First-principles data

When fluorite-type CoSi2 ((001)-plane biaxial strain: +1%) is calculated with DFT-LDA, the density ρ is 5.132 g/cc, the average nearest-neighbor distance is 2.296 angstrom, the d_min(Co–first shell) is 2.296 angstrom, the longest Co–neighbour distance in the first coordination sphere is 2.296 angstrom and the relative change in the (001) interplanar spacing is -1.119 %. In the lab, unstrained CoSi2 (cubic, Fm-3m) shows a density of 4.95 g/cm³.
We ran DFT (PBE) on Y2ScAlO6 (Fm-3m) and found that its density ρ is 5.003 g/cc, its average nearest-neighbor distance is 2.042 angstrom, its a-axis length is 7.714 angstrom and its mean distance d_avg of the 6 nearest atoms from the Sc site is 2.006 angstrom.
When Ga3PSb2 (I4/mmm) is calculated with DFT (PBE), the density ρ is 5.976 g/cc, the average nearest-neighbor distance is 2.614 angstrom, the a-axis length is 3.839 angstrom, the unit-cell parameter c is 18.23 angstrom and the mean distance d_avg of the 6 nearest atoms from the Ga site is 2.872 angstrom.
When WO3 (Pm-3m) (uniaxial strain ε = -0.5% along [110]) is calculated with DFT (PBEsol), the density ρ is 7.021 g/cc, the average nearest-neighbor distance is 1.899 angstrom, the d_min(W–first shell) is 1.899 angstrom, the longest W–neighbour distance in the first coordination sphere is 1.901 angstrom and the mean transverse strain ε_trans is 0.172 %. When unstrained WO3 (P21/c) is measured, the density is 7.27 g/cm³.
When SrPbTi2O6 (Pmm2) is calculated with DFT (PBE), the density ρ is 5.832 g/cc, the average nearest-neighbor distance is 1.997 angstrom, the a-axis length is 3.821 angstrom, the b lattice parameter is 7.679 angstrom, the unit-cell parameter c is 4.721 angstrom and the mean distance d_avg of the 6 nearest atoms from the Ti site is 2.108 angstrom.
When CsRbCl2 (P-3m1) is calculated with DFT (PBEsol), the density ρ is 3.172 g/cc, the average nearest-neighbor distance is 3.331 angstrom, the a-axis length is 4.624 angstrom, the unit-cell parameter c is 8.180 angstrom and the mean distance d_avg of the 6 nearest atoms from the Cl site is 3.364 angstrom.
We ran DFT (PBE) on SrAl2HfO6 (R32) and found that its density ρ is 6.553 g/cc, its average nearest-neighbor distance is 1.977 angstrom, its a-axis length is 5.317 angstrom, its unit-cell parameter c is 12.92 angstrom and its mean distance d_avg of the 12 nearest atoms from the Sr site is 2.684 angstrom.
We ran DFT (PBEsol) on Pb3GeSe4 (Pm-3m) and found that its density ρ is 7.840 g/cc, its average nearest-neighbor distance is 2.990 angstrom, its a-axis length is 5.981 angstrom and its mean distance d_avg of the 6 nearest atoms from the Pb site is 2.990 angstrom.
When SnPb3SSe2Te (Fmm2) is calculated with DFT (PBEsol), the density ρ is 7.714 g/cc, the average nearest-neighbor distance is 2.976 angstrom, the a-axis length is 8.611 angstrom, the b lattice parameter is 12.26 angstrom and the unit-cell parameter c is 17.26 angstrom.
When AgFeP (P-62m) is calculated with DFT (PBE), the density ρ is 7.191 g/cc, the average nearest-neighbor distance is 2.472 angstrom, the a-axis length is 6.691 angstrom, the unit-cell parameter c is 3.479 angstrom and the mean distance d_avg of the 4 nearest atoms from the Ag site is 2.493 angstrom.
When Cu2InAlSe4 (P-3m1) is calculated with DFT (PBE), the density ρ is 4.856 g/cc, the average nearest-neighbor distance is 2.375 angstrom, the a-axis length is 3.956 angstrom, the unit-cell parameter c is 14.75 angstrom and the Se-site bond distance averaged over the first neighbor shell is 2.489 angstrom.
We ran DFT (PBE) on ZrHfGe2S8 (Immm) and found that its density ρ is 4.304 g/cc, its average nearest-neighbor distance is 2.444 angstrom, its a-axis length is 7.226 angstrom, its b lattice parameter is 8.362 angstrom, its unit-cell parameter c is 8.575 angstrom and its mean distance d_avg of the 6 nearest atoms from the Hf site is 2.528 angstrom.
We ran DFT (PBEsol) on TiPt3Al2 (P-3m1) and found that its density ρ is 12.83 g/cc, its average nearest-neighbor distance is 2.588 angstrom, its a-axis length is 4.294 angstrom, its unit-cell parameter c is 5.567 angstrom and its Pt-site bond distance averaged over the first neighbor shell is 2.882 angstrom.
We ran r2SCAN meta-GGA on MgCu3O4 (Amm2) and found that its density ρ is 4.806 g/cc, its average nearest-neighbor distance is 1.937 angstrom, its a-axis length is 3.158 angstrom, its b lattice parameter is 7.762 angstrom, its unit-cell parameter c is 7.864 angstrom and its mean distance d_avg of the 4 nearest atoms from the Cu site is 1.956 angstrom.
When MgCd4O5 (R3m) is calculated with DFT (PBE), the density ρ is 5.717 g/cc, the average nearest-neighbor distance is 2.155 angstrom, the a-axis length is 3.549 angstrom, the unit-cell parameter c is 44.25 angstrom and the mean distance d_avg of the 4 nearest atoms from the Cd site is 2.217 angstrom.
When SiGeO4 (F-43m) is calculated with r2SCAN meta-GGA, the density ρ is 2.431 g/cc and the average nearest-neighbor distance is 1.623 angstrom.
When Ga2AlSb3 (I-4m2) is calculated with DFT (PBEsol) (remark: doubtful), the density ρ is 5.101 g/cc.
We ran DFT-LDA on Ti4Ge3C (P-43m) and found that its density ρ is 4.473 g/cc, its average nearest-neighbor distance is 2.151 angstrom, its a-axis length is 5.388 angstrom and its Ti-site bond distance averaged over the first neighbor shell is 1.949 angstrom.
We ran r2SCAN meta-GGA on YGa3InN5 (Imm2) and found that its density ρ is 7.168 g/cc, its average nearest-neighbor distance is 2.144 angstrom, its a-axis length is 3.113 angstrom, its b lattice parameter is 4.598 angstrom, its unit-cell parameter c is 15.63 angstrom and its mean distance d_avg of the 6 nearest atoms from the Ga site is 2.183 angstrom.
When ZnCu3S4 (P4mm) is calculated with rev-vdW-DF2, the density ρ is 4.171 g/cc, the average nearest-neighbor distance is 2.314 angstrom, the a-axis length is 6.399 angstrom, the unit-cell parameter c is 3.736 angstrom and the mean distance d_avg of the 8 nearest atoms from the Zn site is 2.926 angstrom.
When SiGe2Sb4 (P21/m) is calculated with DFT (PBEsol), the density ρ is 4.912 g/cc, the average nearest-neighbor distance is 2.673 angstrom, the a-axis length is 10.84 angstrom, the b lattice parameter is 4.079 angstrom, the unit-cell parameter c is 11.04 angstrom and the cell angle beta (conventional cell) is 113.8 °.
When MgCd2Se3 (I-4m2) is calculated with DFT (PBE), the density ρ is 4.670 g/cc, the average nearest-neighbor distance is 2.641 angstrom, the a-axis length is 4.347 angstrom, the unit-cell parameter c is 18.29 angstrom and the mean distance d_avg of the 4 nearest atoms from the Se site is 2.655 angstrom.
When alpha-Sr2CrO4 (I4/mmm) is calculated with DFT (PBEsol), the density ρ is 5.489 g/cc, the average nearest-neighbor distance is 2.072 angstrom, the a-axis length is 3.751 angstrom, the unit-cell parameter c is 12.52 angstrom and the mean distance d_avg of the 6 nearest atoms from the Cr site is 1.906 angstrom. In the lab, Sr2CrO4 (I4/mmm) shows a = 3.819, c = 12.505 Å (powder XRD).
When Zr2Co2AsSb (R3m) is calculated with DFT (PBE), the density ρ is 7.745 g/cc, the average nearest-neighbor distance is 2.531 angstrom, the a-axis length is 4.219 angstrom, the unit-cell parameter c is 20.73 angstrom and the mean distance d_avg of the 4 nearest atoms from the As site is 2.565 angstrom.
We ran r2SCAN meta-GGA on TiInP2 (P4/mmm) and found that its density ρ is 5.048 g/cc, its average nearest-neighbor distance is 2.596 angstrom, its a-axis length is 3.671 angstrom, its unit-cell parameter c is 5.483 angstrom and its mean distance d_avg of the 6 nearest atoms from the Ti site is 2.644 angstrom.
When HfRuNiSi2 (I-4m2) is calculated with DFT (PBE), the density ρ is 9.024 g/cc, the average nearest-neighbor distance is 2.443 angstrom, the a-axis length is 3.824 angstrom, the unit-cell parameter c is 9.928 angstrom and the mean distance d_avg of the 16 nearest atoms from the Hf site is 3.037 angstrom.
When SrAl2TiO6 (P4/mmm) is calculated with DFT (PBEsol), the density ρ is 4.832 g/cc, the average nearest-neighbor distance is 1.961 angstrom, the a-axis length is 3.662 angstrom, the unit-cell parameter c is 7.314 angstrom and the mean distance d_avg of the 12 nearest atoms from the Ti site is 2.472 angstrom.
We ran DFT (PBEsol) on W3Zr5Si6Ge2 (Pmm2) and found that its density ρ is 8.176 g/cc, its average nearest-neighbor distance is 2.627 angstrom, its a-axis length is 3.449 angstrom, its b lattice parameter is 7.853 angstrom, its unit-cell parameter c is 9.908 angstrom and its mean distance d_avg of the 12 nearest atoms from the Zr site is 2.955 angstrom.
We ran rev-vdW-DF2 on ZnSnN2 (P-6m2) and found that its density ρ is 6.532 g/cc, its average nearest-neighbor distance is 2.034 angstrom, its a-axis length is 3.522 angstrom, its unit-cell parameter c is 5.019 angstrom and its mean distance d_avg of the 3 nearest atoms from the Sn site is 2.034 angstrom.
We ran DFT (PBE) on Li2SnPbI6 (P4/m) and found that its density ρ is 4.079 g/cc, its average nearest-neighbor distance is 3.222 angstrom, its a-axis length is 8.563 angstrom, its unit-cell parameter c is 6.114 angstrom and its mean distance d_avg of the 4 nearest atoms from the Li site is 3.615 angstrom.
When Li2TaNbO6 (P4/mmm) is calculated with DFT (PBEsol), the density ρ is 5.257 g/cc, the average nearest-neighbor distance is 2.115 angstrom, the a-axis length is 3.928 angstrom, the unit-cell parameter c is 7.855 angstrom and the mean distance d_avg of the 12 nearest atoms from the Li site is 2.778 angstrom.
We ran DFT (PBE) on Rb3InO2 (R-3c) and found that its density ρ is 3.333 g/cc, its average nearest-neighbor distance is 2.494 angstrom, its a-axis length is 9.333 angstrom, its unit-cell parameter c is 15.98 angstrom and its mean distance d_avg of the 2 nearest atoms from the In site is 2.169 angstrom.